Computed values

| formula | space group | system | functional | remark | result | experiment |
|---|---|---|---|---|---|---|
| anatase TiO2 | - | (110) in-plane biaxial strain of +0.5% | GFN1-xTB (tight binding) | doubtful | direction-averaged hole mass m_h (harmonic mean) 1.220 m_0 | unstrained TiO2 (anatase, I41/amd): hole mass = 0.8 m_e |
| ordered PbS0.5Te0.5 | R-3m | (11-20) in-plane biaxial strain of +1% | PET-OMAD-S (machine-learned potential) | - | energy relative to the unstrained structure 1.484 meV per atom; mean biaxial stress (tension positive) 0.798 GPa | - |
| Te2SO9 | Cmmm | - | DFT (PBE) | - | mean atomic volume 13.6 Å3/atom | - |
| HfWO5 | I4mm | under 12 GPa | DFT (r2SCAN) | - | mean atomic volume 17.1 Å3/atom | - |
| 1T-HfSe2 | - | (0001) in-plane biaxial strain of -1.5% | CHGNet 0.3.0+D3(BJ) (machine-learned potential) | without LO-TO splitting | highest phonon wavenumber at q = 0 (without LO–TO splitting) 207 cm⁻¹ | - |
| ordered W0.5Mo0.5Se0.5Te1.5 | P3m1 | (0001) in-plane biaxial strain of -2.4% | hybrid DFT (HSE06) | - | calculated band gap 1.01 eV | - |
| Pb2SbTaS6 | C2/m | - | PBE0 | - | calculated E_g (direct) 1.575 eV | - |
| MoPAs | Cm | +2.4% uniaxial strain parallel to [100] | DFT (PBE) | - | mean atomic volume 16.3 Å3/atom | - |
| NbPBr | P-6m2 | - | PBE+D3(BJ) | - | DOS near E_F (about ±0.2 eV) 0.451 states/eV per atom | - |
| ordered Mg0.5Zn0.5S0.5Se0.5 | P3m1 | - | DFT-LDA | - | mean atomic volume 21.8 Å3/atom | - |
| CoB | Pnma | - | DFT (PBEsol) | - | mean atomic volume 7.5 Å3/atom | volume = 7.86 Å³/atom (diffraction) |
| Lu2Fe12P7 | P-6 | - | DFT (PBE) | - | cell parameter a 8.907 Å; c 3.617 Å | - |
| ordered HgGa0.5Al0.5O2 | P-3m1 | - | DFT (PBE) | - | DOS near E_F (about ±0.2 eV) 0.462 states/eV per atom | - |
| TiVO4 | I-4m2 | input structure: Imm2 | DFT (PBEsol) | - | ΔE_f -2.74 eV per atom | - |
| GaAlNP | Cm | (010) in-plane biaxial strain of -3% | DFT (PBE) | - | mean atomic volume 14.9 Å3/atom | - |
| ordered W0.5Mo0.5SeTe | P3m1 | (0001) in-plane biaxial strain of +2.25% | DFT (r2SCAN) | - | direction-averaged hole mass m_h (harmonic mean) 0.816 m_0 | - |